DFT results

According to r²SCAN, the CsCl-type OsAl(210) surface has a surface energy γ of 2.8 J/m^2.
According to HSE, TlScS2 [R-3m, No. 166] has a calculated electronic band gap of 1.3 eV. Experiment gives TlScS2 (P63/mmc) a band gap of 1.51 eV (optical).
According to r²SCAN, LuNiO3 [Pnma] has a calculated density of 9.17 g cm⁻³, a decomposition energy (negative if stable) of -26 meV/atom and a cohesive energy of 6.00 eV atom⁻¹.
At the RPBE level, the PdTeI(100) surface [P4_2/mmc, No. 131] (slab: large) (remark: relaxed again to a volume 9% larger than its try's) shows a ΔE_S (RPBE) of 0.694 eV.
At the r2SCAN+rVV10 level, Ba(PF6)2 [P-4m2] shows a calculated density of 3.21 g cm⁻³, a decomposition energy (negative if stable) of 17 meV/atom and a cohesive energy of 4.49 eV atom⁻¹.
According to r²SCAN, Li8CrO6 [P6_3cm, No. 185] has a V/N of 9 Å^3/atom.
At the r2SCAN, against HSE06's band edges level, the F interstitial (F(i)) in ordered In0.5Ga1.5O3 [P-1, No. 2] shows a donor level below the CBM of 1.98 eV, an acceptor transition level relative to the valence band maximum of 1.78 eV and a deepest defect energy level (above the VBM or below the CBM, whichever is closer) of 1.78 eV.
At the vdW-DF-cx level, hexagonal Sb2Te [P-3m1, No. 164] shows a calculated density of 6.61 g cm⁻³, a decomposition energy (negative if stable) of 6 meV/atom and a DOS at the Fermi level of 0.06 per eV per atom.
At the r²SCAN level, In2V2O7 [C2/m] shows a shear modulus of elasticity of 50 GPa and a Young's modulus (Y) of 134 GPa.
According to r2SCAN+rVV10, Na2AgSc3Se6 [P-31m, No. 162] has a total magnetic moment per atom of 0.0 μB per atom.
At the r2SCAN+rVV10 level, Tl3NbSe4 [I-43m, No. 217] shows an enthalpy of formation of -0.7 eV atom⁻¹.
At the r²SCAN level, Sc3MgC4 [Immm, No. 71] shows a calculated density of 3.03 g cm⁻³, a decomposition energy (negative if stable) of 473 meV/atom, a cohesive energy of 5.54 eV atom⁻¹ and a DOS at the Fermi level of 0.34 per eV per atom.
At the r²SCAN level, the perovskite LaPdO3(001) surface shows a surface energy γ of 0.9 J/m^2.
At the GGA-PBEsol level, tetragonal pentamolybdenum trisilicide [I4/mcm, No. 140] shows a calculated density of 8.34 g cm⁻³, a decomposition energy (negative if stable) of -18 meV/atom and a DOS at the Fermi level of 0.53 per eV per atom. Experiment gives it a density of 8.1 g/cm³ (tetragonal).
According to HSE06 with spin-orbit coupling where it matters, at 300 K, Ba3Bi2O8 [R-3m, No. 166] has a m*_DOS,e (HSE06) of 0.40 m₀.
At the r²SCAN level, SrZrGe2O7 [C2] shows a calculated density of 4.72 g cm⁻³, a decomposition energy (negative if stable) of 12 meV/atom and a cohesive energy of 5.86 eV atom⁻¹.
At the HSE level, ordered Mg0.5Zn0.5SnO3 [R3, No. 146] shows a calculated electronic band gap of 3.9 eV.
According to HSE, Ca6Sn2O [Fm-3m] has a calculated direct band gap of 0.79 eV.
According to r2SCAN+rVV10, the (311) surface of RuO4 [P-43n] has a surface energy γ of 0.2 J/m^2.
According to r²SCAN, Fe2CoAl [P4/nmm, No. 129] has a V/N of 12 Å^3/atom.
At the r²SCAN level, MgPt2Ge [Cmcm, No. 63] shows a calculated density of 12.56 g cm⁻³, a cohesive energy of 4.90 eV atom⁻¹ and a DOS at the Fermi level of 0.23 per eV per atom.
At the r2SCAN+rVV10 level, Sm2MgSe4 [Fd-3m, No. 227] shows an enthalpy of formation of -1.9 eV atom⁻¹.
At the r²SCAN level, V2RhC [P6_3/mmc, No. 194] shows a calculated density of 7.92 g cm⁻³, a decomposition energy (negative if stable) of 14 meV/atom, a cohesive energy of 6.15 eV atom⁻¹ and a DOS at the Fermi level of 0.77 per eV per atom.
According to r²SCAN, the (010) surface of GaAl2As3 [Cc] has an E_vac − E_VBM of 5.5 eV.
At the r²SCAN level, CaGd4O7 [C2/m, No. 12] shows a total magnetic moment per atom of 0.0 μB per atom.
According to r²SCAN, the (11-20) surface plane of Fe2SiO4 (iron orthosilicate) [R3m, No. 160] has an E_vac − E_VBM of 4.7 eV.
According to GGA-PBEsol, a dilute Mn solute in Ti2TaC2 [C2/c] has a solution energy of Mn of 1.03 eV, a ΔH_sol(Mn) at saturation of 1.28 eV and a Mn impurity relaxation volume Ω_rel of -5.4 Å³.
According to r²SCAN, Hf10In3Sb3 [P-62m, No. 189] has an incompressibility of 120 GPa.
At the r²SCAN level, the (0001) surface of Nb2AlB6 [P6/mmm] shows a surface energy γ of 2.2 J/m^2.
At the r2SCAN+rVV10 level, Ag32Sn7OsSe32 [Cm, No. 8] shows a shear modulus of elasticity of 10 GPa and a Young's modulus (Y) of 28 GPa.
At the r²SCAN level, TiFePt2 [I4/mmm] shows a total magnetic moment per atom of 0.7 μB per atom.
At the r²SCAN level, the Ti2GaC MAX phase(10-10) surface (slab: large) shows a hydrogen adsorption energy calculated with the r²SCAN functional of -0.721 eV.